Within PBEsol, Co$_4$NiVS$_8$ (R3m, No. 160) (+3% biaxial strain in the (0001) plane) is found to have a V/N of 15 Å^3/atom.
NbRh$_7$ (Fm-3m, No. 225) was studied in MACE-MPA-0 (machine-learned potential), where its V/N equals 15 Å^3/atom.
Within r2SCAN, tetragonal scheelite BiVO4 (I41/a) is found to have a V/N of 13 Å^3/atom. When BiVO4 (Pbcn) is measured, the volume is 13.51 Å³/atom (diffraction).
Within N12, Sr2AgBi (P4/mmm) (started as P4/mmm (form 1)) is found to have a V/N of 32 Å^3/atom.